Simulation summary

trigonal ordered MoSe1.5Te0.5 (space group P3m1) (P3m1-type order, 6% pairs of dissimilar atoms) was studied in r2SCAN+D3(BJ), where its volume equals 21.6 Å³/atom.
Within r2SCAN+rVV10, rhombohedral Au5Ag2 (space group R-3m) (biaxially strained by +0.75% in the (0001) plane) is found to have a density of states within about 0.2 eV of the Fermi level of 0.274 states/eV per atom.
rhombohedral K5CuSb2 (space group R-3m) (biaxially strained by +1.2% in the (0001) plane) was studied in LDA, where its volume equals 33.5 Å³/atom.
Within r2SCAN, orthorhombic Zr3GeO8 (space group Amm2) is found to have a calculated smallest direct gap of 3.355 eV.
monoclinic TaWMo2 (space group P2/m) (biaxially strained by -2% in the (001) plane) was studied in EAM (force field), where its volume equals 15.9 Å³/atom.
Within LDA (VWN), trigonal Ti2CrN3 (space group P-3m1) is found to have a net moment of 0.30 μB/atom.
Within AM05, rhombohedral CdMnO2 (space group R-3m) (biaxially strained by -2.4% in the (0001) plane) is found to have a net moment of 1.24 μB/atom.
Within PBE, tetragonal sodium thallide (NaTl) (space group I4_1/amd) is found to have a volume of 27.9 Å³/atom. In experiments on NaTl (Fd-3m), the volume is 26.19 Å³/atom (diffraction).